How well do first-principles methods describe Co2C (Pnnm)?

Formation energy
- expt.: 16.8 kJ/mol, or 0.058 eV/atom (formation enthalpy, 298 K)
- calculated, HSE06: 0.597 eV/atom
- calculated, LDA: -0.037 eV/atom
- calculated, MACE-MPA-0 (machine-learned potential): 0.112 eV/atom
- calculated, MS-B86bl: 0.21 eV/atom
- calculated, PET-OMat-S (machine-learned potential): 0.078 eV/atom
- calculated, r2SCAN: 0.251 eV/atom
- calculated, PBEsol: 0.016 eV/atom
- calculated, PBE: 0.105 eV/atom
- calculated, optB86b-vdW: 0.036 eV/atom

Volume
- expt.: 9.38 Å³/atom (diffraction)
- calculated, PET-OMAD-S (machine-learned potential): 8.764 Å³/atom
- calculated, r²SCAN+rVV10: 8.809 Å³/atom
- calculated, PBE: 9.105 Å³/atom
- calculated, optB86b-vdW: 8.964 Å³/atom
- calculated, LDA: 8.625 Å³/atom
- calculated, HSEsol: 8.445 Å³/atom
- calculated, OFR2: 8.879 Å³/atom
- calculated, PET-OMat-S (machine-learned potential): 9.131 Å³/atom
- calculated, HSE06: 8.646 Å³/atom
- calculated, MACE-MPA-0 (machine-learned potential): 9.15 Å³/atom
- calculated, PET-MAD-S 1.6 (machine-learned potential): 8.871 Å³/atom
- calculated, PBEsol: 8.79 Å³/atom
- calculated, LAK: 9.227 Å³/atom
- calculated, r2SCAN: 8.917 Å³/atom

Density
- expt.: 7.67 g/cm³ (X-ray density)
- expt.: 7.76 g/cm³
- expt.: 7.651 g/cm³ (X-ray)
- calculated, PBE: 7.896 g/cm³
- calculated, PBEsol: 8.179 g/cm³
- calculated, LDA: 8.335 g/cm³
- calculated, r2SCAN: 7.98 g/cm³